Calculated properties

Crystal & Symmetry & Case & Theory & Remark & Result & expt. \\
\hline
CdHgTe$_{2}$ & No. 31 & - & PBEsol+D3 & - & average volume per atom 33.6 Å³/atom & - \\
Mg2Ga3AlO8 & Imm2 & neutral Mg vacancy, 28-atom cell & PW91 & - & net spin magnetisation per cell 2 μ_B; largest local spin magnetic moment μ$_{spin}$ 0.368 μ_B & - \\
1T-HfSe2 & P-3m1 & sheet, 3 layers & HSE06@PBE & - & calculated lowest direct bandgap 2.341 eV & bulk HfSe2 (1T, P-3m1): smallest direct gap 2.02 eV (reflectivity) \\
ZrSSe & No. 156 & atomically thin sheet, 3-layer & rSCAN & doubtful & conduction band minimum below the vacuum level 5.25 eV & - \\